DFT results

Bi2Pd (I4/mmm), -2.4% uniaxial strain along [110] by PBE+D3(BJ) → a 3.350 angstrom, lattice parameter c 12.81 angstrom, theoretical density 12.12 g/cm^3, mean nearest-neighbour distance 2.934 angstrom, shortest center-to-vertex distance in the Bi coordination polyhedron 2.934 angstrom, longest Bi–X distance (X = first-shell neighbor) 2.998 angstrom [lab value: unstrained Bi2Pd (I4/mmm): a = 3.37, c = 12.96 Å (powder X-ray diffraction); unstrained Bi2Pd (β, I4/mmm): density = 11.87 g/cm³ (X-ray density)]
Ni3AgAl4 (Cmmm) by DFT-PBEsol → a 6.061 angstrom, length of lattice vector b 11.84 angstrom, lattice parameter c 2.836 angstrom, theoretical density 6.396 g/cm^3, mean nearest-neighbour distance 2.522 angstrom, shortest center-to-vertex distance in the Ni coordination polyhedron 2.493 angstrom